Computed values

formula & space group & system & method & remark & result & expt. \\
\hline
NaLiYScSeS3 & R-3m & - & r2SCAN & - & volume 21 Å³/atom & - \\
Co2Al4O9 & P-3c1 & - & r2SCAN & - & calculated least direct gap 2.23 eV & - \\
(102) NdBiBr surface & P4/nmm, No. 129 & - & r²SCAN+rVV10 & - & surface energy 0.5 J/m2 & - \\
PtSe & P4$_{2}$/mmc, No. 131 & temperature: 300 & r2SCAN & - & lattice thermal conductivity along c at 300 K by the Boltzmann equation in r2SCAN 34.42 W/(m K) & - \\
YSi$_{9}$O$_{2}$ & P$\bar{3}$m1, No. 164 & temperature: 300 & r2SCAN & - & lattice thermal conductivity along c at 300 K by the Boltzmann equation in r2SCAN 8.61 W/(m K) & - \\
MgZnIn$_{4}$Ge$_{2}$N$_{8}$ & Pc, No. 7 & - & r²SCANh & - & electronic permittivity 5.82; lowest optical vibration at Γ 97 cm⁻¹; highest vibration at Γ, with the longitudinal shift 759 cm⁻¹ & - \\
Rb$_{10}$Ag$_{3}$O$_{4}$ & R$\bar{3}$m, No. 166 & - & r²SCAN+rVV10 & - & shear modulus 10 GPa; Young's modulus 26 GPa & - \\
Zn3CrN4 & Pmn21 & - & r2SCAN & - & formation energy -0.3 eV/atom & - \\
C15 UOs$_{2}$ & - & - & r2SCAN & - & magnetic moment 0.7 μB/atom & - \\
RuSi & F$\bar{4}$3m, No. 216 & - & HSE06+D3 & - & calculated least direct gap 0.63 eV; calculated band gap with spin-orbit coupling 0.49 eV; density 6.19 g/cm³; energy above competing phases 1146 meV/atom & RuSi (FeSi type, P213): density 8.25 g/cm³; RuSi (P213): band gap 0.26 eV (electrical transport), band gap 0.31 eV (activated resistivity) \\
W$_{4}$Mo$_{3}$Te$_{6}$S$_{8}$ & P$\bar{3}$, No. 147 & - & r2SCAN & - & electronic permittivity by r2SCAN 12.84 & - \\
Sc$_{6}$OsCu$_{5}$ & Immm, No. 71 & - & r2SCAN & - & plasma energy in r2SCAN 4.43 eV; resistivity at 300 K of a square wire 8 nm wide in r2SCAN 29.1 μΩ cm; phonon-limited resistivity at 77 K by Ziman's formula in r2SCAN 4.68 μΩ cm; Drude lifetime of the electrons at 300 K in r2SCAN 9.3 fs; rise of the phonon-limited resistivity with temperature at 300 K in r2SCAN 0.357 % per K; ratio of the highest to the lowest resistivity by direction in r2SCAN 1.68 & - \\
KNbMo$_{2}$Si$_{6}$N$_{12}$ & P6$_{3}$/mcm, No. 193 & - & HSE06 & - & calculated band gap 2.3 eV & - \\
Cs$_{2}$CoTeO$_{6}$ & P$\bar{3}$m1, No. 164 & - & r²SCAN+U & - & formation energy -1.4 eV/atom & - \\
TaSiP & P4/nmm, No. 129 & spin-orbit: if heavy & the bands' velocities (r²SCAN, with PBEsol's spin-orbit correction) & - & plasma energy in r2SCAN, with any correction for spin-orbit coupling 2.40 eV & - \\
NiMnO2F2 & P2/c & - & r²SCAN+U & - & bulk modulus 155 GPa & - \\
TaNb$_{2}$B$_{2}$ & P4/mbm, No. 127 & - & r2SCAN & - & formation energy -0.7 eV/atom & - \\
TaN & P$\bar{6}$2m, No. 189 & - & r2SCAN & - & spin polarisation of the current, negative for the minority spin 0.00 %; lowest plasma frequency of any direction 3.21 eV; highest plasma frequency of any direction 3.26 eV; resistivity times mean free path 36.2 10⁻¹⁶ Ω m²; resistivity times mean free path, along the best axis 34.8 10⁻¹⁶ Ω m²; resistivity times mean free path, along the worst axis 39.5 10⁻¹⁶ Ω m² & - \\
ZrSn$_{2}$Se$_{4}$ & Pbam, No. 55 & - & r2SCAN & - & shear modulus 7 GPa; Young's modulus 19 GPa & - \\
CrF2 & P42/mnm & - & r2SCAN & - & shear modulus 15 GPa; Young's modulus 40 GPa & - \\
K4ZrTe4 & P21/c & - & r2SCAN & - & bulk modulus 13 GPa & - \\
Na7Cr4O8 & P-3m1 & - & r2SCAN & - & calculated band gap 0.0 eV & - \\
PtSbAs & P2$_{1}$3, No. 198 & temperature: 900, bands: hse06, carriers: holes, doping: 19 & perturbation theory (r²SCAN) & - & electronic permittivity, as AMSET was given it 28.0 & - \\
LuCu2O4 & C2/c & temperature: 300 & HSE06 & without scattering by spins & lattice thermal conductivity in its best direction at 300 K by the Boltzmann equation in HSE06 13.86 W/(m K); mean lattice thermal conductivity with one isotope of each element at 300 K by the Boltzmann equation in HSE06 12.35 W/(m K); lattice thermal conductivity along a at 300 K by the Boltzmann equation in HSE06 11.25 W/(m K); lattice thermal conductivity along b at 300 K by the Boltzmann equation in HSE06 11.93 W/(m K); lattice thermal conductivity along c at 300 K by the Boltzmann equation in HSE06 13.57 W/(m K) & - \\
Y2Re3In & P63/mmc & - & r2SCAN & - & volume 20 Å³/atom & - \\
Zn(OH)2·H2O & P1 & - & PBEsol & - & volume 9 Å³/atom & - \\
Ca2BeSiF2 & P63/mmc & - & r2SCAN & without LO-TO splitting & highest zone-center phonon 584 cm-1 & - \\
Al2 C1 N2 W1 & R3m & - & r2SCAN & - & formation energy -0.9 eV/atom & - \\
CsGeH$_{3}$ & P2$_{1}$/m, No. 11 & - & DD-r²SCANH with spin-orbit coupling & - & excess of the least direct gap over the band gap by DD-r2SCANH 0.30 eV & - \\
MnFeNi$_{6}$ & P4/mmm, No. 123 & - & r2SCAN & - & formation energy -0.2 eV/atom & - \\
SrLa2Nb2WO12 & P21/c & - & r2SCAN & - & shear modulus 31 GPa; Young's modulus 85 GPa & - \\
Fe9AsTe7 & P4mm & - & r2SCAN & - & calculated band gap 0.2 eV & - \\